Computed values

Within HSE06, PtN2 (Pa-3) is found to have a volume of 9.1 Å^3/atom.
ordered Hg₀.₅Cd₀.₅Se₀.₂₅Te₀.₇₅ (Fmm2) was studied in HSE06, where its theoretical lowest direct band-gap energy E_dir equals 0.611 eV.
Within AM05, NiAuCu₂ (R3m) is found to have a theoretical bandgap energy of 0.00 eV.
Cd₂Si₂Bi₃Sb (C2) was studied in PBEsol+D3(BJ), where its volume equals 30.3 Å^3/atom.
Within LDA (VWN), zinc aluminum telluride (P4̄2m) is found to have a theoretical bandgap energy of 1.43 eV.
Within r2SCAN, ScNi (Pm-3m) is found to have a volume of 15.6 Å^3/atom. In experiments on it, the volume is 15.94 Å³/atom (diffraction).
Within r2SCAN+SOC, In₃BPSb₃ (R3m) is found to have a DOS near EF (about ±0.2 eV) of 0.066 states/eV per atom.
Y₂PtGe (Amm2) was studied in r2SCAN, where its wavenumber of the lowest-lying optical phonon at the Brillouin zone centre (negative if imaginary) equals 84.71 cm^-1.
Within PBEsol, YAuSe₂ (R3̄m) is found to have a hole conductivity effective mass (directional harmonic mean) of 0.386 mₑ, a Voigt–Reuss–Hill shear modulus of 7.11 GPa, a Young's modulus (Voigt–Reuss–Hill average) of 20.37 GPa, a C11 of 53.12 GPa and a C12 of 28.64 GPa.
Within AM05, K2VI3F (Immm) is found to have a theoretical bandgap energy of 0.00 eV.
NiCu₂Al (P4/mmm) was studied in HISS, where its DOS near EF (about ±0.2 eV) equals 0.292 states/eV per atom and its average Fermi velocity equals 9.006 10⁵ m/s.
Cd2Zn6S5Se3 (P3m1) was studied in PET-OMat-S (machine-learned potential), where its wavenumber of the lowest-lying optical phonon at the Brillouin zone centre (negative if imaginary) equals 22.26 cm^-1, its average lattice thermal conductivity at 300 K equals 4.293 W/m-K, its lattice thermal conductivity perpendicular to the c axis at 300 K equals 4.902 W/m-K, its κL,c(300 K) equals 3.077 W/m-K and its κl,avg (300 K, no isotope scattering) equals 4.404 W/m-K.
Within LDA, TiAuSi₂ (P4/mmm) is found to have a volume of 14.5 Å^3/atom.
Within HSE06+D3(BJ), TaWSe₃S (Pm) (biaxially strained by -0.75% in the (001) plane) (remark: doubtful: the cells may differ in a second way, such as a distortion that only some of them made, so their differences needn't come from the stated change) is found to have a DOS near EF (about ±0.2 eV) of 0.374 states/eV per atom and an E_strain of 2.379 meV/atom.
ordered Mg₀.₂₅Cd₀.₅Hg₀.₂₅O (Cmmm) was studied in LDA (remark: doubtful: it includes the strain energy of another functional's geometry), where its formation energy from the elements equals -1.47 eV per atom.
Within PBEsol, Ir6SiGe (I-42m) is found to have a DOS near EF (about ±0.2 eV) of 0.560 states/eV per atom.
Sc₄SnC₂Se (P6̄m2) was studied in r2SCAN (remark: doubtful), where its c-axis resistivity due to electron-phonon scattering at 300 K equals 2809 uOhm cm.
V3C4 (Immm) (on the lattice of V3B4) was studied in HSE06, where its theoretical bandgap energy equals 0.00 eV.
In₆As₅N (P31m) (biaxially strained by -0.5% in the (101̄0) plane) was studied in r2SCAN, where its wavenumber of the lowest-lying optical phonon at the Brillouin zone centre (negative if imaginary) equals 45.43 cm^-1.
Rh₂CdPb₃ (Fmmm) was studied in PET-MAD-S 1.6 (machine-learned potential), where its formation energy from the elements equals 0.04 eV per atom.
TiRh₄Zn₂Ge (P4/mmm) was studied in PET-OMat-S (machine-learned potential), where its B0 equals 186 GPa.
VPt₃ (Pm3̄m) (+2% [111] uniaxial strain, lateral dimensions fixed) was studied in r2SCAN (remark: without LO-TO splitting), where its maximum zone-center phonon frequency (no LO-TO splitting) equals 181 cm^-1.
W₄V₂CN₅ (P3m1) was studied in PBEsol+DMFT, where its largest screened d-shell local moment in the paramagnetic phase equals 0.394 μB, its instantaneous d-shell moment (maximum over sites) equals 1.803 μB and its quasi-particle mass in units of the bare band mass equals 1.205.
CuAgSn (P4/nmm) was studied in HSE06, where its theoretical bandgap energy equals 0.00 eV.
manganese disulphide (R3̄m) was studied in PBEsol+DMFT, where its largest screened d-shell local moment in the paramagnetic phase equals 2.917 μB and its instantaneous d-shell moment (maximum over sites) equals 3.186 μB.
Within PBEsol, SrIrNiZn (R3m) is found to have an electrical resistivity at 300 K of 22.3 uOhm cm.
Within GAM, Ga₃AsSb₂ (P3m1) (external pressure of 4 GPa) is found to have a DOS near EF (about ±0.2 eV) of 0.031 states/eV per atom.
Within vdW-DF2, Mg₃Zn₃S₂Te₂Se₂ (Cm) is found to have a hole conductivity effective mass (directional harmonic mean) of 0.354 mₑ and an alloy formation enthalpy from the Cm parent compounds Mg₃Zn₃S₂Te₄ and Mg₃Zn₃S₂Se₄ of 22.62 meV/atom.
cubic rubidium calcium trichloride was studied in PET-MAD-S 1.6 (machine-learned potential), where its wavenumber of the lowest-lying optical phonon at the Brillouin zone centre (negative if imaginary) equals 23.66 cm^-1.
Mg₂CdZn₃O₆ (P3m1) was studied in PBEsol, where its total (electronic + ionic) dielectric constant equals 19.7.
Within HSE06, GaAl2P3 (P63mc) is found to have a theoretical lowest direct band-gap energy E_dir of 2.777 eV.
Within PBEsol, BaMgPtGe2 (I-4m2) is found to have a DOS near EF (about ±0.2 eV) of 0.407 states/eV per atom, a Voigt–Reuss–Hill shear modulus of 40.37 GPa, a Young's modulus (Voigt–Reuss–Hill average) of 101.8 GPa, a C11 of 123.0 GPa, a C12 of 38.38 GPa and a C13 of 51.84 GPa.